With r²SCAN+D4, we obtain for Ga$_{4}$Sb$_{3}$S$_{4}$ in P312 an E$_{form}$ of -0.53 eV atom⁻¹.

With the study of a defect (r²SCAN, against HSE06's band edges), we obtain for As on Se's site in SrGa2Se4 in Fddd an E$_{form}$ (mid-gap Fermi level, growth conditions favoring the defect) of 1.11 eV.

Calculations on Pm$_{2}$Sn$_{2}$O$_{7}$ in Fd$\bar{3}$m with r²SCAN+rVV10 yield a bulk modulus B$_{0}$ of 187 GPa.

Calculations on a (0001)-oriented surface of Ni$_{2}$Cu$_{49}$Ge$_{6}$ in R$\bar{3}$ with r²SCAN yield an E$_{ad}$ (intact H$_{2}$O, r2SCAN) of -0.30 eV.

With an estimate of Ce³⁺'s light (r²SCAN+U ΔSCF and a learned potential's force constants, scaled to measurement), we obtain for Li$_{2}$CaAl$_{2}$O$_{2}$N$_{2}$ in P4$_{2}$/m a predicted energy of the 5d–4f luminescence of Ce³⁺ of 2.32 eV.

With r²SCAN, we obtain for Ti$_{5}$C$_{4}$N in C2/m a bulk modulus B$_{0}$ of 271 GPa.

Calculations on a (10$\bar{1}$10)-oriented surface of Y$_{2}$Zr$_{3}$CN$_{4}$ in R3m with r²SCAN (remark: on the second side of (1 0 −1 10), N next to Y, H to N) yield a dissociative chemisorption energy of NH$_{3}$ with fragments on neighbouring sites at the r²SCAN level of -1.06 eV.

Calculations on Mn$_{8}$Ir$_{9}$Au$_{5}$Al$_{4}$ in Cmmm with r²SCAN yield a mean atomic volume of 14.6 Å3/atom.

Calculations on Pd$_{15}$Se$_{2}$ in P$\bar{4}$m2 with r²SCAN+rVV10 (remark: with most of the surface rearranged) yield a mean specific surface energy of the Wulff polyhedron of 1.04 J m⁻², a percentage of total facet area from the dominant form in the equilibrium morphology of 50 %, a flatness of the Wulff polyhedron of 2.55, an equilibrium crystal shape (ECS) elongation of 1, an equilibrium crystal shape (ECS) sphericity Ψ of 0.81 and an energy of formation of a 5 nm nanocrystal of 0.099 eV atom⁻¹.

With r²SCAN, we obtain for ScNiSi in Pnma a net spin moment of 0.00 μ_B/atom.

With r²SCAN, we obtain for CeTh$_{7}$O$_{16}$ in C2/m a high-frequency dielectric constant of 4.82, a frequency of the lowest-lying optic mode at the zone centre of 72 1/cm and a highest optical phonon frequency for q → 0 including the nonanalytic term of 590 1/cm.

Calculations on a (211)-oriented surface of Ni$_{3}$Ga$_{3}$Ge$_{4}$ in Im$\bar{3}$m (without spin polarization) with r²SCAN yield a surface energy γ of 0.77 J m⁻².